Relaxed structures from a DFT study of CdTe (F-43m) with N on 1.56% of the Te sites (2.3×10²⁰ cm⁻³); periodic array of neutral dopants, at the undoped r2SCAN+rVV10 lattice

They can include metastable forms, forms that only their symmetry keeps from distorting, and reference structures, such as a clean host or a free molecule. Many lattices were held, and may come from another functional.

A doped cell (64 Cd, 1 N and 63 Te atoms), relaxed in r2SCAN on the undoped crystal's lattice:
128
Lattice="0 13.0339 13.0339 13.0339 0 13.0339 13.0339 13.0339 0" pbc="T T T"
Te 1.629 1.629 1.602
Te 4.879 4.879 1.621
Te 8.146 8.146 1.629
Te 11.413 11.413 1.621
Cd 3.249 0.01 3.245
Cd 0.01 3.249 3.245
Te 4.89 1.627 4.886
Te 1.627 4.89 4.886
Te 8.154 4.879 4.896
Te 11.413 8.138 4.896
Te 4.879 8.154 4.896
Te 8.138 11.413 4.896
Te 14.665 11.402 4.886
Te 11.402 14.665 4.886
Cd 6.53 0.01 6.527
Cd 3.262 3.262 6.514
Cd 0.01 6.53 6.527
Cd 6.527 6.527 6.523
Cd 9.765 9.765 6.523
Cd 16.283 9.762 6.527
Cd 13.031 13.031 6.514
Cd 9.762 16.283 6.527
Te 8.174 1.629 8.146
Te 4.89 4.89 8.148
Te 14.663 8.119 8.146
Te 1.629 8.174 8.146
Te 11.402 11.402 8.148
Te 17.924 11.402 8.144
Te 8.119 14.663 8.146
Te 14.663 14.663 8.146
Te 11.402 17.924 8.144
Te 11.512 4.781 8.192
Te 8.146 8.146 8.177
Te 4.781 11.512 8.192
Cd 9.833 6.46 9.747
Cd 6.46 9.833 9.747
Cd 6.53 3.249 9.766
Cd 3.249 6.53 9.766
Cd 13.044 9.762 9.766
Cd 9.762 13.044 9.766
Cd 16.296 13.031 9.779
Cd 13.031 16.296 9.779
Te 11.512 1.675 11.298
Te 14.617 4.781 11.298
Te 1.675 11.512 11.298
Te 4.781 14.617 11.298
Te 8.156 4.883 11.4
Te 11.409 8.136 11.4
Te 17.913 8.138 11.396
Te 4.883 8.156 11.4
Te 8.136 11.409 11.4
Te 14.661 11.402 11.407
Te 21.188 11.413 11.396
Te 11.402 14.661 11.407
Te 17.924 14.665 11.407
Te 8.138 17.913 11.396
Te 14.665 17.924 11.407
Te 11.413 21.188 11.396
Cd 9.833 3.23 12.977
Cd 13.062 6.46 12.977
Cd 3.23 9.833 12.977
Cd 9.779 9.779 13.03
Cd 16.287 9.765 13.044
Cd 13.044 13.044 13.047
Cd 19.561 13.04 13.044
Cd 6.46 13.062 12.977
Cd 9.765 16.287 13.044
Cd 16.283 16.283 13.047
Cd 19.547 19.547 13.03
Cd 13.04 19.561 13.044
Te 11.409 4.883 14.653
Te 8.146 8.146 14.663
Te 14.632 8.146 14.663
Te 4.883 11.409 14.653
Te 11.409 11.409 14.673
Te 17.913 11.413 14.671
Te 8.146 14.632 14.663
Te 14.663 14.663 14.691
Te 21.18 14.694 14.663
Te 11.413 17.913 14.671
Te 17.917 17.917 14.673
Te 14.694 21.18 14.663
Cd 16.287 6.527 16.282
Cd 13.062 9.833 16.35
Cd 19.547 9.779 16.296
Cd 16.299 13.028 16.347
Cd 22.799 13.04 16.282
Cd 9.833 13.062 16.35
Cd 6.527 16.287 16.282
Cd 13.028 16.299 16.347
Cd 19.494 16.264 16.35
Cd 9.779 19.547 16.296
Cd 16.264 19.494 16.35
Cd 22.813 19.547 16.296
Cd 13.04 22.799 16.282
Cd 19.547 22.813 16.296
Te 11.409 8.156 17.926
Te 8.156 11.409 17.926
Te 21.17 17.917 17.926
Te 17.917 21.17 17.926
Te 14.617 11.512 18.029
Te 11.512 14.617 18.029
Te 17.815 14.709 18.029
Te 14.709 17.815 18.029
Cd 16.299 9.83 19.545
Cd 19.496 13.028 19.545
Cd 9.83 16.299 19.545
Cd 13.028 19.496 19.545
Cd 9.833 9.833 19.579
Cd 19.494 19.494 19.579
Cd 13.402 13.402 19.919
Cd 15.924 15.924 19.919
Te 11.512 11.512 21.134
Te 17.815 17.815 21.134
Te 21.18 21.18 21.149
N 14.663 14.663 21.18
Cd 15.924 13.402 22.441
Cd 13.402 15.924 22.441
Cd 13.028 9.83 22.816
Cd 9.83 13.028 22.816
Cd 19.496 16.299 22.816
Cd 16.299 19.496 22.816
Cd 22.799 19.561 22.803
Cd 19.561 22.799 22.803
Cd 13.028 13.028 26.013
Cd 16.299 16.299 26.013
Cd 19.547 19.547 26.064
Cd 22.813 22.813 26.064
